Computed values

Formula; Symmetry; Case; experiment; Method; Remark; Result
Ga3Al2P2Sb3; R3m; neutral Sb-on-Ga antisite (Sb_Ga) (next to 1 P and 3 Sb), supercell size: 30 atoms; -; DFT-HSE06; doubtful: the average over energy may be far from the value at the Fermi level itself, and can even change the other way; density of states within about 0.4 eV of the Fermi energy 0.061 states/eV per atom
Ca2Zn3Ga4Sn; P-4m2; -; -; BLYP; -; density of states within about 0.4 eV of the Fermi energy 0.265 states/eV per atom
1T-TaS2; -; Ru dopant on a Ta site (Ru_Ta), site fraction 1/9; -; HSE12s+SOC; -; density of states within about 0.4 eV of the Fermi energy 0.326 states/eV per atom
Ta3W2Mo; P3m1; Nb dopant on a Mo site (Nb_Mo), site fraction 1/6; -; DFT-r2SCAN; -; density of states within about 0.4 eV of the Fermi energy 0.755 states/eV per atom
SrInBi2; P4/mmm; neutral Sr-on-In antisite (Sr_In), supercell size: 32 atoms; -; DFT-HSE06; -; density of states within about 0.4 eV of the Fermi energy 0.391 states/eV per atom
Ta4W2Mo3; P-3m1; Cr dopant on a Mo site (Cr_Mo) (8-fold site), site fraction 1/12; -; r2SCAN+SOC; -; density of states within about 0.4 eV of the Fermi energy 0.620 states/eV per atom
Nb5Mo7Pt2Al2; Pm; neutral Mo-on-Al antisite (Mo_Al) (next to 7 Mo and 5 Nb), supercell size: 32 atoms; -; r2SCAN+SOC; -; density of states within about 0.4 eV of the Fermi energy 0.828 states/eV per atom
LaCo2B2; I4/mmm; neutral missing La atom (v_La), supercell size: 25 atoms; -; DFT-r2SCAN; -; density of states within about 0.4 eV of the Fermi energy 0.389 states/eV per atom
CuZnCr4S8; F222; neutral S interstitial (S_i), supercell size: 28 atoms; -; DFT-PBEsol; -; "density of states within about 0.4 eV of the Fermi energy 0.277 states/eV per atom; spin polarization near the Fermi level 75.85 %; total spin magnetic moment of the cell 21.95 μ_B; largest local magnetic moment (spin contribution) 2.659 μ_B"
Na9Li6Mg; Pm-3m; well-separated dopants; -; DFT-HSE06; -; density of states within about 0.4 eV of the Fermi energy 0.433 states/eV per atom
C14 Be2W; -; Cr dopant on a W site (Cr_W), site fraction 1/12; -; DFT-HSE06; -; density of states within about 0.4 eV of the Fermi energy 0.181 states/eV per atom
PtNi5GeSi5; Pm; neutral missing Ni atom (v_Ni) (site 3 of 5), supercell size: 24 atoms; -; DFT-PBEsol; -; density of states within about 0.4 eV of the Fermi energy 0.309 states/eV per atom
Rh4SiP; R-3m; Cl dopant on a P site (Cl_P), site fraction 1/4; -; HISS; -; density of states within about 0.4 eV of the Fermi energy 0.322 states/eV per atom
Ga2NAs; Pmc21; -; -; sX-LDA; -; density of states within about 0.4 eV of the Fermi energy 0.030 states/eV per atom
C38-type MnAlGe; -; -; ordered moment = 1.4 μB (powder, for Mn, neutron diffraction); r2SCAN+rVV10; -; "density of states within about 0.4 eV of the Fermi energy 0.335 states/eV per atom; spin polarization near the Fermi level 33.65 %; largest local magnetic moment (spin contribution) 2.582 μ_B"
La3Sb2S; P-3m1; neutral Sb interstitial (Sb_i), supercell size: 24 atoms; -; MS-PBEl; doubtful: the average over energy may be far from the value at the Fermi level itself, and can even change the other way; density of states within about 0.4 eV of the Fermi energy 0.289 states/eV per atom
Sc6SnSe5; C2/m; -; -; DFT-PBEsol; -; density of states within about 0.4 eV of the Fermi energy 0.528 states/eV per atom
Ba2TiRuO6; P4/mmm; -; -; HSE12s; -; density of states within about 0.4 eV of the Fermi energy 0.315 states/eV per atom
Hf8Al3GaS2; P1; -; -; DFT-PBEsol; doubtful: it relaxed to a cell whose proportions differ from the given one's by over 8%; "density of states within about 0.4 eV of the Fermi energy 0.615 states/eV per atom; excess enthalpy over a mechanical mixture of C2/m Hf4Ga2S and C2/m Hf4Al2S 5.883 meV per atom"
TiRh2Sn; I4/mmm; neutral missing Sn atom (v_Sn), supercell size: 32 atoms; -; DFT-PBEsol; doubtful: the average over energy may be far from the value at the Fermi level itself, and can even change the other way; density of states within about 0.4 eV of the Fermi energy 0.464 states/eV per atom
Sr2TiRuO6; Fm-3m; neutral Ru vacancy, 40-atom cell; -; DFT-r2SCAN; -; "density of states within about 0.4 eV of the Fermi energy 0.180 states/eV per atom; spin polarization near the Fermi level 65.80 %; total spin magnetic moment of the cell 7.956 μ_B; largest local magnetic moment (spin contribution) 1.646 μ_B"
SrMo2Si2C; P4/mmm; -; -; DFT-r2SCAN; -; density of states within about 0.4 eV of the Fermi energy 0.424 states/eV per atom
BaPbTa15O32; R3; -; -; DFT (LDA); -; density of states within about 0.4 eV of the Fermi energy 0.163 states/eV per atom
Sr2TaRuO6; Fm-3m; Bi dopant on a Ta site (Bi_Ta), site fraction 1/4; -; WC; -; "density of states within about 0.4 eV of the Fermi energy 0.303 states/eV per atom; spin polarization near the Fermi level -55.07 %; total spin magnetic moment of the cell 5.955 μ_B; largest local magnetic moment (spin contribution) 1.159 μ_B"